DFT results

We ran HSE on Co₂Ir₄FeMn (Pmmm, #47) (superlattice with 2/2 periodicity) (remark: not the ground state) and found that its calculated energy band gap is 0.0 eV. When NiCoSi₂ (P2₁/m, #11) (superlattice with 4/4 periodicity) is calculated with HSE, the calculated energy band gap is 0.0 eV. When RhY (P6₃/mmc, #194) is calculated with GGA-PBEsol, the calculated energy band gap is 0.0 eV. When RuFeSrBaO₆ (F4̄3m, #216) (superlattice with 1/1 periodicity) is calculated with HSE (remark: not the ground state), the calculated energy band gap is 1.5 eV. When PtIrCe₂Si₂ (Imm2, #44) (superlattice with 1/1 periodicity) is calculated with optB86b-vdW, the calculated energy band gap is 0.0 eV. When SnIn (P3̄m1, #164) (superlattice with 4/4 periodicity) is calculated with r²SCAN, the calculated energy band gap is 0.0 eV. In experiments on SnIn (phase not stated), the band gap is 0 eV (a metal, no gap). We ran MGGAC on HfFeAg4 (F-43m) and found that its calculated energy band gap is 0.0 eV. When SnSr₆SiO₂ (P4/mmm, #123) (superlattice with 2/2 periodicity) is calculated with HSE, the calculated energy band gap is 0.2 eV. When a freestanding sheet of PbAt₂ (2L, θ = 0°, At aligned over a deeper At atom) is calculated with r²SCAN+rVV10, the calculated energy band gap is 2.2 eV. We ran HSE03 on Cd₄Mg₂S₄TeSe (Cm, #8) and found that its calculated energy band gap is 1.2 eV. We ran AM05 on Ga4Se4TeS (Pmm2) (2 + 2 superlattice) and found that its calculated energy band gap is 1.7 eV. When Al2AsP (P-3m1) (2 + 2 superlattice) is calculated with GGA-PBEsol, the calculated energy band gap is 0.0 eV. We ran HSE06+D3 on WMo₃Te₂S₂Se₄ (Pm, #6) (superlattice with 4/4 periodicity) (remark: doubtful: two programs disagree under rev-vdW-DF2) and found that its calculated energy band gap is 0.9 eV. When α-GaAgO₂ is calculated with B3PW91, the calculated energy band gap is 2.4 eV. In experiments on it, the band gap is 2.5 eV (3-layer polytype, powder, diffuse reflectance). We ran PBEsol+DMFT on MnTaO₂F₄ (P4/mmm, #123) (superlattice with 2/2 periodicity) (remark: not the ground state) and found that its calculated energy band gap is 0.0 eV. We ran TASK on BiCaSbO₄ (Cm, #8) (superlattice with 1/1 periodicity) and found that its calculated energy band gap is 3.2 eV. When Au₂SrBaSi₂ (P6̄m2, #187) (superlattice with 1/1 periodicity) is calculated with WC, the calculated energy band gap is 0.0 eV. When Ni₃RuTaTi (R3m, #160) is calculated with HSE, the calculated energy band gap is 0.0 eV. When CsRb2Au3As2 (R-3m) is calculated with HSE, the calculated energy band gap is 1.8 eV. We ran HISS on CoVSi₂ (P4/nmm, #129) and found that its calculated energy band gap is 0.0 eV. When AgHf₂N (P6₃/mmc, #194) is calculated with HSE12+SOC, the calculated energy band gap is 0.0 eV. We ran r²SCAN on Zn₄HgCdSe₂Te₄ (C222, #21) (superlattice with 1/1 periodicity) (remark: doubtful: the gap is so narrow that the bands may be crossed or inverted) and found that its calculated energy band gap is 0.0 eV. When GaAlIn₂N₃As (P3m1, #156) (superlattice with 2/2 periodicity) is calculated with r²SCAN, the calculated energy band gap is 0.0 eV. When PdAu2Se (Cmcm) is calculated with HSE, the calculated energy band gap is 0.0 eV. When a freestanding sheet of GaInSSe₂ is calculated with LDA (VWN), the calculated energy band gap is 0.5 eV. When SnInSrH (P3m1, #156) is calculated with HSE, the calculated energy band gap is 0.9 eV. When Ni₆MoNb (P3̄m1, #164) (superlattice with 2/2 periodicity) is calculated with MGGAC, the calculated energy band gap is 0.0 eV. When ZnHg₃S₂Te₂ (P3m1, #156) is calculated with HSE, the calculated energy band gap is 0.2 eV. We ran HSE on AlGaS2Te (Imm2) (1 + 1 superlattice) and found that its calculated energy band gap is 2.9 eV. We ran TASK on CrAs₂ (P6₃/mmc, #194) and found that its calculated energy band gap is 0.0 eV. We ran HSE on CoNb₃ (Pm3̄n, #223) and found that its calculated energy band gap is 0.0 eV. We ran B3PW91 on GaAlSe₃ (Pmm2, #25) (superlattice with 1/1 periodicity) and found that its calculated energy band gap is 2.2 eV.